| crystal | space group | system | functional | remark | result | experiment |
|---|---|---|---|---|---|---|
| ordered Sc₀.₅Al₀.₅N | P3m1, #156 | neutral scandium-on-aluminum antisite, 36-atom cell, from the pure elements | GGA-PBEsol | - | formation energy -1.0 eV | - |
| CoCuBC | Amm2 | Au substituting for Co, 1 in 8 | GGA-PBEsol | - | density of states within about 0.4 eV of the Fermi level 0.451 states/eV per atom | - |
| Li₂O | Fm3̄m, #225 | (111) face, 10.7 Å film | r²SCAN | - | ionization potential 4.1 eV | - |
| GaVS4 | Cmcm | - | GGA-PBEsol | - | lattice constant a 6.828 Å; lattice constant b 10.01 Å; lattice constant c 7.094 Å; density 3.410 g/cm³; mean distance to the nearest neighbour 2.179 Å; shortest distance between two atoms 2.073 Å | - |
| ordered Sn₀.₂₅Ge₀.₇₅ | P3m1, #156 | - | LAK | - | density of states within about 0.4 eV of the Fermi level 0.057 states/eV per atom | - |
| ordered Ge₀.₅Si₀.₅O₂ | Pc, #7 | (010) face, 5.1 Å film | GGA-PBEsol | - | ionization potential 8.3 eV | - |
| Mo₅As₄ | I4/m, #87 | neutral vacant arsenic site, 27-atom cell | DFT-LDA | - | density of states within about 0.4 eV of the Fermi level 0.591 states/eV per atom | - |
| GaAl₅N₆ | P31m, #157 | (101̄0) face, 14.1 Å film | PW91 | - | electron affinity 2.9 eV | - |
| InGa₅N₆ | P3m1, #156 | neutral vacant nitrogen site (site 5 of 6), 48-atom cell | PBE+D3 | doubtful | net spin moment of the cell 0.500 μB; largest spin moment on one atom 0.091 μB | - |
| AlAsS₂Se₂ | P4̄, #81 | silicon dopant on an arsenic site, 1 in 4 | PBE+D3(BJ) | - | lattice constant a 6.047 Å; lattice constant c 8.296 Å; mean distance from the doped site to its 4 nearest neighbours 2.226 Å; change in volume per atom -2.808 % | - |
| orthorhombic PtSi | Pnma | - | GGA-PBEsol | - | volume 15 Å³ per atom | volume 14.79 Å³/atom (diffraction) |
| InGaSeTe | R3m | - | PBE+D3(BJ) | - | lattice constant a 4.049 Å; lattice constant c 24.83 Å; density 5.528 g/cm³; mean distance to the nearest neighbour 2.638 Å; mean spacing of the layers 8.277 Å | - |
| epsilon-TiO | - | - | r²SCAN | doubtful | density of states within about 0.2 eV of the Fermi level 0.101 states/eV per atom | - |
| α-WSi₂ | - | (001) face, 15.7 Å film | GGA-PBEsol | - | density of states within about 0.2 eV of the Fermi level 0.385 states/eV per atom | - |
| BiNaAsBr | R3m, #160 | - | vdW-DF | - | mean electron effective mass 0.28 electron masses | - |
| ordered Zr₀.₅Ti₀.₅GeSi | C2, #5 | (100) face, 4.4 Å film | GGA-PBEsol | - | mean distance to the nearest neighbour 2.530 Å; distance between the film's outermost nuclei 2.849 Å; shortest distance between two atoms 2.494 Å | - |
| ZnNaAs | P4/nmm, #129 | neutral sodium-on-arsenic antisite, under +2.25% of biaxial strain in the (001) plane, 24-atom cell | r²SCAN | doubtful | net spin moment of the cell 0.222 μB; largest spin moment on one atom 0.010 μB | - |
| HfZnNa₂O₄ | C2/m, #12 | (010) face, 4.7 Å film | GGA-PBEsol | - | electron affinity 2.8 eV | - |
| Fe2Ni3 | R-3m | - | GGA-PBE | - | density of states within about 0.4 eV of the Fermi level 1.230 states/eV per atom; spin polarisation near the Fermi level -49.07 %; largest spin moment on one atom 2.539 μB | - |
| ordered In₀.₅Ga₀.₅P₀.₅As₀.₅ | R3m, #160 | (112̄0) face, 10.4 Å film | GGA-PBE | - | ionization potential 5.1 eV | - |
| MoTiTe₄ | P6̄m2, #187 | vanadium dopant on a titanium site, 11.1% V | rVV10 | - | density of states within about 0.4 eV of the Fermi level 0.415 states/eV per atom; spin polarisation near the Fermi level 12.38 %; net spin moment of the cell 2.146 μB; largest spin moment on one atom 1.224 μB | - |
| In₂ZnSe₄ | I4̄, #82 | neutral selenium self-interstitial, 35-atom cell, from the pure elements | DFT-LDA | doubtful: it includes the strain energy of another functional's geometry | formation energy 1.5 eV | - |
| Hf5Al2C3 | R-3m | - | GGA-PBE | - | lattice constant a 3.284 Å; lattice constant c 51.10 Å | - |
| TiNbO₄ | I4̄m2, #119 | (100) face, 7.9 Å film | GGA-PBE | - | work function 3.8 eV | - |
| WC-type NbN | - | (112̄0) face, 8.9 Å film | r²SCAN | doubtful: it includes the strain energy of another functional's geometry | surface energy 3.2 J/m² | - |
| Mo₅Ti | P4/mmm, #123 | (101) face, 6.0 Å film | GGA-PBE | - | work function 3.8 eV | - |
| CaNi2Ge2 | I4/mmm | (100) surface, 8.1 Å film | GGA-PBEsol | - | surface energy 1.3 J/m² | - |
| CeS | - | (110)-oriented film, about 10 Å thick | r²SCAN | - | work function 2.3 eV | - |
| AlGaO₃ | - | 2D slab | PBEsol+D3(BJ) | doubtful | ionization potential 8.5 eV | - |
| Sn₆NiCo₂Fe₃ | Cmmm, #65 | - | GGA-PBE | - | density of states within about 0.4 eV of the Fermi level 0.726 states/eV per atom; spin polarisation near the Fermi level -9.58 %; largest spin moment on one atom 2.192 μB; energy of mixing from FeCoSn2 and FeNiSn2 in the P6/mmm structure -2.682 meV/atom | - |
| InPdLu | P31m, #157 | neutral vacant palladium site (next to 6 In and 3 Lu), 27-atom cell | GGA-PBEsol | - | density of states within about 0.4 eV of the Fermi level 0.561 states/eV per atom | - |
| Ti2NbMoN4 | P-3m1 | neutral N vacancy (next to 3 Nb and 3 Ti), 32-atom cell, from the pure elements | AM05 | doubtful: it includes the strain energy of another functional's geometry | formation energy 3.8 eV | - |